{"compound": "HfSnO4", "space_group": "Pmn21", "method": "DFT (PBEsol)", "computed smallest direct gap [eV]": 2.283}
{"compound": "MgH4O2Cl2", "space_group": "C2/m", "method": "GW (G0W0 from PBE)", "computed smallest direct gap [eV]": 8.455}
{"compound": "Pb2ZrSnO6", "space_group": "P4/mmm", "method": "hybrid DFT (HSE06)", "computed smallest direct gap [eV]": 3.515}
{"compound": "ZnSO4", "space_group": "F-43m", "method": "GW (G0W0 from PBEsol)", "computed smallest direct gap [eV]": 7.979}
{"compound": "RbAgIn2Br8", "space_group": "P-1", "system": "at 2 GPa", "method": "DFT (PBEsol)", "computed smallest direct gap [eV]": 0.835}
{"compound": "HfZrTi2O8", "space_group": "Imm2", "system": "+1.6% biaxial strain in the (001) plane", "method": "r²SCANh", "computed smallest direct gap [eV]": 3.855}
{"compound": "InGaAl2AsSb3", "space_group": "Pm", "system": "+2% uniaxial strain along [010], other dimensions held", "method": "DFT (PBEsol)", "remark": "doubtful: the gap is so narrow that the bands may be crossed or inverted", "computed smallest direct gap [eV]": 0.058}
{"compound": "Ba3SrNb2O9", "space_group": "P-3m1", "method": "HSE06@PBE", "computed smallest direct gap [eV]": 4.859}
{"compound": "fluorite zirconium dioxide", "method": "HSE06@PBE", "computed smallest direct gap [eV]": 5.781, "measured": "ZrO2 (monoclinic, P21/c): smallest direct gap = 5.3 eV (electron energy loss spectroscopy)"}
{"compound": "Ga4AlAs5", "space_group": "I-4m2", "method": "DFT (PBE)", "computed smallest direct gap [eV]": 0.437, "measured": "Al0.2Ga0.8As (alloy, F-43m): band gap = 1.76 eV (film, low temperature, -400 mV bias, photocurrent onset)"}
{"compound": "SnGe3Se3Te", "space_group": "Pm", "method": "hybrid DFT (HSE06)", "computed smallest direct gap [eV]": 1.097}
{"compound": "SnPbO2", "space_group": "Cmc2_1", "system": "(001) plane strained biaxially by +4.5%", "method": "HSE06@PBE", "computed smallest direct gap [eV]": 2.453}